Simulation summary

- cubic cesium cadmium chloride in #221: MS-PBEl volume 30.8 Å³/atom [measured: volume 28.12 Å³/atom (diffraction)]
- LaTeF in #129: SOGGA theoretical smallest direct gap 0.321 eV
- HfNbRh₆ in #123: DFT-r2SCAN resistivity at 300 K 9.4 μΩ cm
- hexagonal PtSn, (112̄0) biaxial strain, ε = +1.6%: WC density of states within about 0.2 eV of the Fermi level 0.395 states/eV per atom, mean Fermi velocity 9.127 10⁵ m/s, energy relative to the unstrained cell 4.978 meV/atom, mean in-plane stress, positive in tension 2.473 GPa
- ScNbGa in #129: DFT-PBEsol density of states within about 0.2 eV of the Fermi level 0.631 states/eV per atom, elastic constant C11 128.9 GPa, elastic constant C12 138.8 GPa, elastic constant C13 56.80 GPa, elastic constant C33 213.9 GPa, elastic constant C44 56.51 GPa
- AgZn2GaSe4 in I-42m: DFT-HSE06 volume 24.1 Å³/atom
- scandium vanadate (ScVO₄) in #63: PET-OMAD-S+D3(BJ) (machine-learned potential) volume 12.6 Å³/atom [measured: ScVO4 (I41/amd): volume 11.72 Å³/atom (diffraction)]
- Sr₄PbSe₅ in #87: DFT (LDA) (remark: doubtful: it includes the strain energy of another functional's geometry) formation energy -1.78 eV/atom
- CaPdRhP₂ in #119: PET-OMat-S (machine-learned potential) elastic constant C44 58.70 GPa, Poisson's ratio (Hill average) 0.353, longitudinal speed of sound in a polycrystal 5.290 km/s, transverse speed of sound in a polycrystal 2.518 km/s, elastic Debye temperature 332.1 K
- K₂NaSb in #216: DFT-PBEsol lowest optical phonon at the zone centre (negative if imaginary) 77.88 cm⁻¹, birefringence (extraordinary less ordinary index) 0.000
- ordered CdSe₀.₂Te₀.₈ in #82: PET-OMAD-S (machine-learned potential) elastic constant C44 19.07 GPa, Poisson's ratio (Hill average) 0.356, longitudinal speed of sound in a polycrystal 3.213 km/s, transverse speed of sound in a polycrystal 1.521 km/s, elastic Debye temperature 158.9 K
- Cs₃PS₄ in #217: PET-MAD-S 1.6+D3(BJ) (machine-learned potential) volume 35.1 Å³/atom
- mercury telluride (HgTe) in #216: B3PW91 (remark: doubtful: the run may have ended in a false, metastable or unconverged electronic or spin state) theoretical smallest direct gap 0.415 eV [measured: band gap 0 eV (a semimetal, at an unstated temperature)]
- YTiIr₂Al in #119: HSEsol volume 17.9 Å³/atom
- HfSn₂S₂Se₄ in #156: DFT-HSE06 electron effective mass 0.41 m_e
- Ti2Rh in Fd-3m: DFT-PBEsol formation energy -0.04 eV/atom
- TiNbP₂ in #164, lattice parameters set to TiWP₂ values: SOGGA (remark: without LO-TO splitting) highest zone-center phonon 436 cm-1
- L12 TiPd3 in Pm-3m: AM05 (remark: doubtful: the average over energy may be far from the value at the Fermi level itself, and can even change the other way) density of states within about 0.2 eV of the Fermi level 0.578 states/eV per atom
- IrCuZnAl in #119: DFT-r2SCAN (remark: without LO-TO splitting) highest zone-center phonon 304 cm-1
- ordered Ca₃Mg₀.₅Cd₁.₅Al in #107: DFT-r2SCAN density 3.298 g/cm³, mean distance to the nearest neighbour 3.268 Å, lattice constant a 5.368 Å, lattice constant c 22.92 Å, mean distance from Mg to its 14 nearest neighbours 3.547 Å, mean distance from Cd to its 14 nearest neighbours 3.526 Å
- KNa₄CuO₂Se in #123: DFT-PBEsol hole mass (harmonic mean over directions) 1.733 m_e, shear modulus (Hill average) 16.99 GPa, Young's modulus (Hill average) 43.89 GPa, elastic constant C11 63.28 GPa, elastic constant C12 16.96 GPa
- magnesium gallium selenide (MgGa₂Se₄) in #121, lattice parameters set to MgAl₂Se₄ values: GW (G₀W₀@HSE06) theoretical band gap 2.77 eV [measured: unstrained MgGa2Se4 (defect chalcopyrite-like, tetragonal, I-4): band gap 2.96 eV (powder, 300 K, UV-Vis-NIR diffuse reflectance)]
- Al₃PSb₂ in #156: DFT-r2SCAN lowest optical phonon at the zone centre (negative if imaginary) 36.33 cm⁻¹
- CaIr₂B₂ in #70: HSE12s volume 14.5 Å³/atom [measured: volume 14.59 Å³/atom (diffraction)]
- CrNi₄ in #87: DFT-HSE06 volume 10.4 Å³/atom
- CaAl₂Se₄ in #82: DFT-PBEsol static dielectric constant 11.2
- LaZnInGa₂ in #44, lattice parameters set to LaAuInGa₂ values: r²SCAN+SOC theoretical band gap 0.00 eV
- Pt₂Au₃ in #166, (0001) biaxial strain, ε = -2%: DFT-r2SCAN density of states within about 0.2 eV of the Fermi level 0.409 states/eV per atom, energy relative to the unstrained cell 12.94 meV/atom, mean in-plane stress, positive in tension -6.541 GPa
- ZrTi₂O₆ in #8: DFT-r2SCAN theoretical smallest direct gap 3.435 eV
- Ga₂Al₄N₅P in #156, (112̄0) biaxial strain, ε = +2.25%: DFT-r2SCAN volume 12.4 Å³/atom
- C₃Ge₂Si in #44: GFN1-xTB (tight binding) shear modulus (Hill average) 98.12 GPa, Young's modulus (Hill average) 246.6 GPa, Poisson's ratio (Hill average) 0.257, longitudinal speed of sound in a polycrystal 8.006 km/s, transverse speed of sound in a polycrystal 4.581 km/s, elastic Debye temperature 654.8 K
- IrPt₃Sn₈ in #221: DFT-PBEsol shear modulus (Hill average) 31.59 GPa, Young's modulus (Hill average) 86.67 GPa, highest zone-centre vibration of the computed cell 186.4 cm⁻¹, Poisson's ratio (Hill average) 0.372, longitudinal speed of sound in a polycrystal 3.778 km/s, transverse speed of sound in a polycrystal 1.706 km/s